DFT results

Mg2SiO4 (P-3m1, no. 164), point defect Ta_Mg (site 1 of 2), 1 out of 8
functional: r2SCAN meta-GGA
substitution energy: 4.90 eV

GeBi4Te7 (P-3m1, no. 164), point defect Ru_Ge, 1 out of 4
functional: TASK
theoretical widest gap near the Fermi level: 0.743 eV
theoretical gap between filled and empty levels: 0.743 eV
expt.: undoped GeBi4Te7 (P-3m1): band gap = 0.21 eV (powder, temperature dependence of resistivity in the intrinsic region)

Sc6BiSb3Te2 (C2, no. 5)
functional: r2SCAN meta-GGA
mean distance from Sb to its 6 nearest neighbours: 2.927 Å
mean distance from Bi to its 6 nearest neighbours: 2.976 Å

CaRh2Si2 (I4/mmm, no. 139)
functional: r2SCAN+SOC
density of states within about 0.4 eV of the Fermi level: 0.328 states/eV per atom

Ti4CN3(110) surface (P2/c, no. 13), 7.6 Å slab
functional: GGA-PBEsol
theoretical band gap: 0.00 eV

YGaI4 (C2/m, no. 12), freestanding sheet, 3L
functional: HSE06 hybrid DFT
remark: doubtful: the result may have an error that comes from the set-up or the analysis
electron effective mass: 0.64 electron masses

Pt2ZnGa2 (P-3m1)
functional: HSE06 hybrid DFT
elastic constant C33: 271.8 GPa
elastic constant C44: 48.16 GPa
Poisson's ratio (Hill average): 0.344

EuPtGe (P2_13, no. 198)
functional: GGA-PBEsol
lattice constant a: 6.466 Å
density: 10.31 g/cm³
mean distance to the nearest neighbour: 2.648 Å
shortest distance between two atoms: 2.382 Å
expt.: a = 6.546 Å (diffraction)

Ag5Al7 (Pm, no. 6), point defect Au_Ag (site 1 of 4), 1 out of 10
functional: HSE06 hybrid DFT
substitution energy: -0.61 eV

Y2In3Al3N8 (P-4, no. 81), neutral point defect v_Al (site 1 of 2), supercell size: 32 atoms
functional: r2SCAN meta-GGA
mean outward shift of the defect site's first shell of neighbours: 0.292 Å
largest shift of a host atom: 0.351 Å

Mg2WRh3 (P4/mmm, no. 123), point defect Au_Rh (next to 8 Mg and 4 Rh), 1 out of 12
functional: rev-vdW-DF2
density of states within about 0.4 eV of the Fermi level: 0.601 states/eV per atom

V8Ga2C3N3 (P-3m1, no. 164), point defect B_C (site 1 of 2), with 11.1% boron
functional: GGA-PBEsol
density of states within about 0.4 eV of the Fermi level: 0.603 states/eV per atom

LaPdSi(11-20) surface (P6_3/mmc, no. 194), 8.4 Å slab
functional: DFT-LDA
remark: doubtful: it includes the strain energy of another functional's geometry
surface energy: 1.51 J/m²

Sc2Zr3C4 (C2/m, no. 12)
functional: GGA-PBEsol
bulk modulus: 160 GPa

Ba4Mo2SO7 (C2/m)
functional: PET-MAD-S 1.6 (machine-learned potential)
shear modulus (Hill average): 47.25 GPa
Young's modulus (Hill average): 124.0 GPa
highest zone-centre vibration of the computed cell: 624.2 cm⁻¹
energy of mixing from Ba2MoO4 and Ba2MoS4 in the I4/mmm structure: 129.0 meV/atom
Poisson's ratio (Hill average): 0.313
longitudinal speed of sound in a polycrystal: 5.264 km/s

Zn3CdSSe2Te (Pm, no. 6)
functional: Stillinger-Weber (force field)
volume: 24.7 Å³ per atom